formula & space group & case & theory & remark & result & expt. \\
\hline
WMoO5 & I4mm & - & LDA & - & calculated VBM–CBM gap 0.0 eV & - \\
W2Ag & Fmmm & - & PBEsol & - & volume 16 Å³/atom & - \\
triclinic ordered BeI₁.₂₅Br₀.₇₅ & P1, #1 & at 1 gigapascals & LDA & - & effective mass of electrons 0.43 m_e & - \\
orthorhombic ordered CaMg₁.₇₅Zn₀.₂₅ & Amm2, #38 & +2% isotropic strain within the (001) plane & rSCAN & - & electronic density of states near the Fermi level (within about 0.4 eV) 0.614 states/eV per atom & - \\
tetragonal CuNi₃Al₄ & P4/mmm, #123 & - & SevenNet-0 (machine-learned potential) & - & heat of formation -0.6 eV atom⁻¹ & - \\
tetragonal lanthanum oxide iodide (LaOI) & P4/nmm, #129 & - & PBEsol & doubtful & low-frequency dielectric constant 11 & - \\
cubic BaCuGaH₆ & F-43m, #216 & - & revTPSS & - & electronic density of states near the Fermi level (within about 0.2 eV) 0.115 states/eV per atom & - \\
tetragonal MnPtNi₆ & P4/mmm, #123 & - & LDA & - & net magnetization 0.6 μB per atom & - \\
h-scandium(III) nitride & - & - & PBEsol & - & heat of formation -2.2 eV atom⁻¹ & ScN (cubic, Fm-3m): formation enthalpy = -313.8 kJ/mol, or -1.626 eV/atom (298 K) \\
hexagonal ZrRuSi & P-62m, #189 & +2% isotropic strain within the (11-20) plane & r2SCAN & - & volume 16 Å³/atom & unstrained ZrRuSi (P-62m): volume = 15.78 Å³/atom (diffraction) \\
tetragonal MnCoNi₆ & P4/mmm, #123 & -1.5% uniaxial deformation along [001] & PBE & - & net magnetization 1.1 μB per atom & - \\
CoPtCu & P3m1 & - & PBEsol & - & electronic density of states near the Fermi level (within about 0.2 eV) 0.972 states/eV per atom; ⟨vF⟩ 3.561 10⁵ m/s; spin polarization around the Fermi energy -62.49 %; largest on-site spin moment 1.802 Bohr magnetons & - \\